{"formula": "MoS₂", "case": "2D sheet", "xc": "hybrid DFT (HSE06)", "calculated minimum direct band gap [eV]": 2.315}
{"formula": "trigonal ordered GaP₀.₅As₀.₅", "sg": "P3m1", "xc": "r2SCANh", "calculated minimum direct band gap [eV]": 1.623, "experimental value": "GaP0.5As0.5 (alloy, F-43m): smallest direct gap 2.04 eV (polycrystal, 1e+17 carriers per cm³, 300 K, electroreflectance)"}
{"formula": "Li2SrSnS4", "sg": "I-42m", "case": "+2.4% uniaxial strain along [100], other dimensions held", "xc": "GW (G0W0 from PBE)", "calculated minimum direct band gap [eV]": 3.961, "experimental value": "unstrained Li2SrSnS4 (I-42m): band gap 3.1 eV (powder, optical absorption edge)"}
{"formula": "monoclinic Na₅Sb₅P₆H₂", "sg": "Cm", "xc": "PBEsol+D3(BJ)", "calculated minimum direct band gap [eV]": 0.721}